Compound, Space group, Case, Functional, Remark, Result, measured
rhombohedral boron monosulfide (BS), R-3m, -, DFT-PBE, -, heat of formation -0.41 eV per atom, -
antifluorite dimagnesium germanide, -, -, hybrid DFT (HSE06), -, computed band-gap energy 0.51 eV, band gap = 0.57 eV (optical indirect gap)
hexagonal Pa2NiAsP, P63/mmc, -, DFT (r2SCAN), -, heat of formation -1.18 eV per atom, -
hexagonal Na3UCl7, P63mc, -, r2SCAN+rVV10, the magnetic order is undecided, magnetic moment per atom 0.18 μB per atom, -
Na2UF6, P-3, -, r2SCAN+U, -, density 5.70 g/cm^3, "Na2UF6 (α, disordered fluorite type, Fm-3m): density = 5.08 g/cm³ (X-ray density, X-ray diffraction)"
CaNiH3, Pm-3m, -, DFT (r2SCAN), -, density 3.94 g/cm^3; decomposition energy ΔE_d (compound minus competing phases) -22 meV atom⁻¹; atomization energy per atom 3.27 eV per atom; Fermi-level density of states 0.16 per eV per atom, -
BaSiOS2, P212121, -, r2SCAN+rVV10, -, density 3.54 g/cm^3; decomposition energy ΔE_d (compound minus competing phases) 13 meV atom⁻¹; atomization energy per atom 5.46 eV per atom, -
Hf3Ir2Pt13Sn2, P4/mmm, -, DFT-PBE, -, mean atomic volume 16.4 Å^3/atom, -
orthorhombic Gd3ScS6, Pmn21, -, DFT-PBE, -, computed minimum direct band gap 0.59 eV, -
orthorhombic K3NbO2(O2)2, Imm2, -, hybrid DFT (HSE06), -, computed band-gap energy 4.80 eV, -
NaCl-type thallous iodide, -, -, r2SCAN+rVV10, -, computed minimum direct band gap 2.26 eV, "TlI (Cmcm): band gap = 2.87 eV (single crystal, 2 K, polarised reflectance)"
monoclinic Cs3RbSi4, Cc, -, DFT (r2SCAN), -, mean atomic volume 38.5 Å^3/atom, -
tetragonal Zr4Mn5Co7Ir4, I-4, -, DFT (r2SCAN), -, maximum local moment m_max 3.81 μ_B; saturation magnetization 1.21 T; spin polarization ratio at the Fermi energy (absolute value) 56 %; E(lowest non-FM order) − E(FM) 40 meV per magnetic atom, -
rhombohedral CaNi2Pt, R-3m, -, DFT-PBE, -, density 9.12 g/cm^3; decomposition energy ΔE_d (compound minus competing phases) 45 meV atom⁻¹; atomization energy per atom 4.64 eV per atom; Fermi-level density of states 0.81 per eV per atom, -
monoclinic iron(IV) fluoride (FeF4), P21/c, element: Li, DFT (r2SCAN), -, average binding energy of interstitial Li 5.86 eV per atom; V_avg for Li intercalation 5.86 V; volume increase of the Li-filled structure relative to the unfilled host 4.3 %; number of Li atoms inserted per formula unit 1; energy above competing phases after full Li insertion 1 meV atom⁻¹, -
monoclinic Rb2SF6, C2/m, -, DFT (r2SCAN), -, mean atomic volume 19.0 Å^3/atom, -
rhombohedral caesium iodate (CsIO3), R3m, -, DFT (r2SCAN), -, mean atomic volume 20.6 Å^3/atom, "volume = 20.37 Å³/atom (296 K, diffraction)"
tetragonal EuRhB, P4/nmm, -, DFT (r2SCAN), -, mean atomic volume 19.7 Å^3/atom, -
tetragonal AcRu2Ga2, I4/mmm, -, DFT-PBEsol, -, excess of occupied over unoccupied states in the immediate vicinity of E_F 49 %; density of states on the low-DOS side of the Fermi energy 0.46 per eV per atom, -
trigonal Tl2HgO2, P-3m1, -, hybrid DFT (HSE06), -, computed minimum direct band gap 2.56 eV, -
trigonal NaCo2InS4, P-3m1, -, DFT (r2SCAN), -, heat of formation -0.76 eV per atom, -
CsCl-type LaMg, -, -, DFT (r2SCAN), -, heat of formation -0.13 eV per atom, formation enthalpy = -4.3 kcal/mol (298 K)
NaSbSe2, C2/c, -, DFT-PBE, -, magnetic moment per atom 0.00 μB per atom, -
TiPtGa, P63/mmc, -, r2SCAN+rVV10, -, density 11.45 g/cm^3; decomposition energy ΔE_d (compound minus competing phases) 12 meV atom⁻¹; atomization energy per atom 5.59 eV per atom; Fermi-level density of states 0.43 per eV per atom, -
cubic tricesium bismuthide (Cs3Bi), Fm-3m, -, DFT (r2SCAN), -, computed band-gap energy 0.81 eV, band gap = 0.55 eV (β)
4H-germanium, -, -, hybrid DFT (HSE06), -, computed minimum direct band gap 0.61 eV, -
monoclinic KLiZnO2, C2/m, -, DFT (r2SCAN), -, heat of formation -1.71 eV per atom, -
LuOs3Be2, P6/mmm, no spin, DFT (r2SCAN), -, heat of formation -0.17 eV per atom, -
monoclinic AgCoP2Se6, C2/c, -, r2SCAN+rVV10, -, mean atomic volume 23.2 Å^3/atom, -
tetragonal CeNb3O9, I4mm, -, DFT (r2SCAN), -, magnetic moment per atom 0.00 μB per atom, -
tetragonal NiPd3Zn, I4mm, -, DFT (r2SCAN), the magnetic order is undecided, magnetic moment per atom 0.27 μB per atom, -
rhombohedral Ba2LaRuO6, R-3, transition: Néel, r2SCAN linear response, -, linear-response Curie–Weiss temperature Θ_CW -183 K, -